DFT results

HSE06 hybrid DFT gives Zr4CoRh5Sn4 (space group Pm) a magnetic moment of 0.14 μ_B/atom. LAK predicts that Al$_{5}$Ir$_{4}$Ge (space group Cmmm, orthorhombic) has a D(E) averaged from about 0.2 eV below to about 0.2 eV above E$_{F}$ of 0.465 states/eV per atom. DFT (PBEsol) predicts that GaAl$_{3}$P$_{4}$S$_{12}$Se$_{4}$ (space group P1, triclinic) (+1% biaxial strain in the (001) plane) has a V/N of 23.1 A^3/atom. r2SCAN meta-GGA predicts that VNi$_{2}$AgS$_{4}$ (space group P$\bar{4}$2m, tetragonal) (remark: doubtful: it includes the strain energy of another functional's geometry) has a ΔH$_{f}$ of -0.64 eV atom⁻¹. GAM predicts that AlGa$_{2}$N$_{2}$P (space group Imm2, orthorhombic) has a Vickers hardness predicted by an empirical model of 12.31 GPa, a longitudinal acoustic velocity (polycrystalline average) of 7.233 km s⁻¹, a polycrystalline transverse sound velocity of 4.333 km s⁻¹ and a Θ$_{D}$ (elastic) of 587.1 K. r2SCAN meta-GGA predicts that CdPb$_{4}$S$_{4}$Te (space group I4/m, tetragonal) has an electron band mass of 0.23 m₀. HSE06+BSE gives H4Hg2N2BrCl (space group Pmm2) a n(589 nm) with excitonic effects of 2.132. HSE06 hybrid DFT gives Hf3Pb (space group Cmcm) (on the lattice of Hf3Sn) a calculated energy band gap of 0.00 eV. r2SCAN meta-GGA predicts that RuRbCsCl$_{4}$Br$_{2}$ (space group I$\bar{4}$m2, tetragonal) has a ΔH$_{f}$ of -1.45 eV atom⁻¹. HSE06 hybrid DFT gives CaLa5S8 (space group I-4) a V/N of 23.5 A^3/atom. r2SCAN meta-GGA predicts that GaIn$_{3}$BSb$_{5}$ (space group R3m, rhombohedral) (-3% uniaxial strain along [0001], other dimensions held) has a D(E) averaged from about 0.2 eV below to about 0.2 eV above E$_{F}$ of 0.077 states/eV per atom, a strain energy of 9.933 meV per atom and a uniaxial stress σ (positive in tension) of -3.467 GPa. Experimentally, Fe0.25Pt0.75 (alloy, Fm-3m) has a saturation moment per atom of 0.94 μB (4.2 K, magnetization). DFT-LDA predicts that Pt$_{3}$Fe (space group I4/mmm, tetragonal) (remark: not the ground state) has a magnetic moment of 0.00 μ_B/atom. DFT (PBEsol) predicts that Co$_{3}$Ru$_{3}$NbTa (space group P$\bar{4}$m2, tetragonal) has a ΔH$_{f}$ of -0.19 eV atom⁻¹. r2SCAN meta-GGA gives SnZn$_{2}$PbTe$_{4}$ (space group Pmmm, orthorhombic) a density ρ of 6.981 g/cm³, an average nearest-neighbor distance ⟨d$_{NN}$⟩ of 3.044 Å, an a-axis length of 4.320 Å, a lattice parameter b of 6.119 Å, a cell parameter along the c axis of 8.701 Å and an average distance from the Te site to its 6 nearest neighbors of 3.064 Å. r²SCAN+D3(BJ) predicts that NbS$_{2}$H (space group R3m, rhombohedral) has a density ρ of 4.383 g/cm³, an average nearest-neighbor distance ⟨d$_{NN}$⟩ of 2.218 Å, an a-axis length of 3.324 Å, a cell parameter along the c axis of 18.77 Å and an average distance from the Nb site to its 3 nearest neighbors of 1.919 Å. rSCAN gives Sn$_{2}$CoCu$_{4}$S$_{7}$ (space group C2, monoclinic) (remark: not the ground state) a magnetic moment of 0.21 μ_B/atom. SCAN predicts that Nb5TaC3N3 (space group P3m1) has a calculated energy band gap of 0.00 eV. PET-OMat-S (machine-learned potential) gives PdCo$_{4}$Fe$_{3}$ (space group Pm, monoclinic) (-0.75% biaxial strain in the (001) plane) a strain energy of 0.476 meV per atom and a mean biaxial stress (tension positive) of -0.863 GPa. r2SCAN meta-GGA gives SrLa2ZrO6 (space group R-3) (remark: doubtful) an electron band mass of 0.60 m₀. AM05 predicts that V$_{3}$TaTi$_{2}$C$_{4}$ (space group P$\bar{3}$m1, trigonal) (at 4 GPa) has a magnetic moment of 0.17 μ_B/atom. DFT (PBEsol) gives Al$_{4}$CdSb$_{4}$Te (space group R3m, rhombohedral) a V/N of 30.2 A^3/atom. PET-MAD-S 1.6 (machine-learned potential) gives Al$_{3}$Au$_{7}$ (space group C2/m, monoclinic) a V/N of 17.3 A^3/atom. r2SCAN meta-GGA predicts that In$_{2}$PAs (space group P$\bar{4}$m2, tetragonal) (remark: without LO-TO splitting) has a top zone-centre optical mode of 318 1/cm. r²SCAN0+SOC predicts that AlGaAs$_{2}$ (space group P3m1, trigonal) has a calculated energy band gap of 2.44 eV. HSE06 hybrid DFT predicts that an ultrathin sheet of MoSnS$_{4}$ has a calculated energy band gap of 0.20 eV. SevenNet-0 (machine-learned potential) gives FeMoTi (space group Imma, orthorhombic) a compression modulus of 177 GPa. HSE06+BSE gives CoRb$_{3}$H$_{6}$ (space group Fm$\bar{3}$m, cubic) (+2.4% biaxial strain in the (111) plane) a median of the optical transition energies of 7.156 eV. BEEF-vdW predicts that Ir2Pd2CoNi3Si4 (space group Fmm2) (Fmm2 order) has a D(E) averaged from about 0.4 eV below to about 0.4 eV above E$_{F}$ of 0.540 states/eV per atom. DFT (PBEsol) gives CoLa$_{2}$ (space group R$\bar{3}$m, rhombohedral) a ΔH$_{f}$ of -0.04 eV atom⁻¹. HSE06 hybrid DFT predicts that CrZn$_{3}$O$_{6}$ (space group R3, rhombohedral) has an energy at which optical absorption first reaches 10 per micrometre of 2.073 eV, a R(589 nm) of 30.40 %, a 589 nm refractive index of 3.371, an extinction coefficient at 589 nm of 0.516, a 193 nm refractive index of 1.781 and an extinction coefficient at 193 nm of 1.625. DFT-LDA gives Ga$_{2}$BPAs$_{2}$ (space group Imm2, orthorhombic) (+3% biaxial strain in the (001) plane) a strain energy of 16.04 meV per atom and a mean biaxial stress (tension positive) of 4.500 GPa. BEEF-vdW predicts that RuHf$_{4}$N$_{4}$ (space group I4/m, tetragonal) has a ΔH$_{f}$ of -1.26 eV atom⁻¹.